First-principles data

TASK run on BaAg2S2 in I41/amd, no. 141 finished: calculated band gap = 3.29 eV
PBEsol+DMFT run on Sr2MnSnO6 in I4/m, -1.2% biaxial strain in the (001) plane finished: calculated band gap = 1.91 eV
HSE06 run on HfPdAgZn in F-43m, no. 216 finished: calculated band gap = 0.00 eV
HSE06 run on SnW4S3Se7 in P3m1, on the lattice of SnPt4S3Se7 finished: calculated band gap = 0.00 eV
r2SCAN run on AgCuCdSiTe4 in I-4 finished: calculated band gap = 0.62 eV
PBEsol run on Bi2Te3 in R-3c, no. 167 finished: calculated band gap = 0.31 eV [observed: Bi2Te3 (rhombohedral tetradymite, R-3m): band gap 0.17 eV]
DD-RSH-CAM run on ordered AgGaS1.5Te0.5 in C2, no. 5, -1.5% equibiaxial strain in (001) finished: calculated band gap = 2.34 eV
HSE06 run on Nb2VZn in P4/mmm, no. 123 finished: calculated band gap = 0.00 eV
HSE06 run on CsLiSO4 in F-43m, no. 216 finished: calculated band gap = 7.10 eV
PBEsol+DMFT run on TaCoSi in F-43m, no. 216 finished: calculated band gap = 1.14 eV
RS-DDH run on NaBaSF in P4/nmm, +1.2% uniaxial strain along [001] finished: calculated band gap = 5.32 eV
DD-r2SCANH run on GaN in P42/mnm, no. 136 finished: calculated band gap = 3.71 eV [observed: GaN (2H, P63mc): band gap 3.4 eV]